DFT results

Crystal & Space group & Case & experiment & Functional & Remark & net magnetic moment μ [μ_B/atom] \\
\hline
RbBaAgVSe$_4$ & I-4 & - & - & r2SCAN+rVV10 & - & 0.1 \\
CoZn$_2$ & P-3m1 & - & - & DFT-HSE06 & - & 0.6 \\
ScCo$_4$Zn & F-43m & ε_[111] = +4.5%, uniaxial & - & rev-vdW-DF2 & - & 0.7 \\
MoVFeAl & P4mm & with the lattice vectors of MoMnFeAl & - & DFT-r2SCAN & - & 0.7 \\
ScPt$_2$Ni & Cmmm & - & - & MS-B86bl & - & 0.2 \\
SrMoF$_6$ & P312 & biaxially strained by +1.6% in the (11-20) plane, cell otherwise fixed & - & HLE17 & - & 0.2 \\
GeCu$_2$O$_4$ & C2/c & +2.4% [100] uniaxial strain, lateral dimensions fixed & - & r2SCAN+D3(BJ) & - & 0.0 \\
dicesium hexachloroplutonate & P-3m1 & - & - & SCAN+rVV10 & - & 0.4 \\
MnFeAl & P4/nmm & - & - & DFT-r2SCAN & doubtful: it relaxed to a cell whose proportions differ from the given one's by over 8% & 1.4 \\
anti-ThCr2Si2-type Gd$_2$BiO$_2$ & - & biaxially strained by +2% in the (001) plane, cell otherwise fixed & - & DFT-r2SCAN & - & 2.8 \\
corundum vanadium sesquioxide & - & - & - & DFT-PBEsol & - & 0.4 \\
cobalt(II) oxide & P4$_2$/mmc & with the lattice vectors of CrO & - & DFT-r2SCAN & - & 1.4 \\
Li2ReCl6 & R-3 & - & - & DFT-r2SCAN & - & 0.3 \\
Hf$_2$CrMn$_3$ & R-3m & ε_[1-100] = -0.75%, uniaxial & - & DFT-PBEsol & - & 0.3 \\
Er3InO & Pm-3m & - & - & LDA (VWN) & - & 1.4 \\
MnPd$_5$ & P-62m & - & - & DFT-HSE06 & not the ground state & 1.0 \\
hexagonal iron germanide & - & +1.5% isotropic strain within the (10-10) plane & unstrained FeGe (cubic B20, P213): saturation moment per atom 0.5 μB & DFT (LDA) & - & 0.8 \\
FeCd$_2$Ag & P4/mmm & +1% isotropic strain within the (001) plane & - & r2SCAN-L & - & 0.6 \\
MnSc$_2$S$_2$Se$_2$ & P1 & - & - & M08-HX & - & 0.7 \\
Na$_3$VH$_6$ & R-3 & - & - & DFT-r2SCAN & - & 0.2 \\
FeIr$_2$Rh$_2$ & Cm & - & - & SOGGA & not the ground state & 0.5 \\
MnMo$_4$ & R-3m & - & - & DFT-r2SCAN & not the ground state & 0.6 \\
YNiMnZn & R3m & - & - & DFT-r2SCAN & - & 1.0 \\
Mn$_3$Sn & P4mm & - & - & DFT (LDA) & - & 0.0 \\